DFT results

Crystal & Symmetry & Theory & Volume per atom [Å^3/atom] & measured \\
\hline
Bi$_{4}$O$_{7}$ & P$\bar{1}$ & r²SCAN & 15.6 & volume = 15.47 Å³/atom (diffraction) \\
Y$_{2}$W$_{2}$O$_{7}$ & R3m & r²SCAN & 12.2 & - \\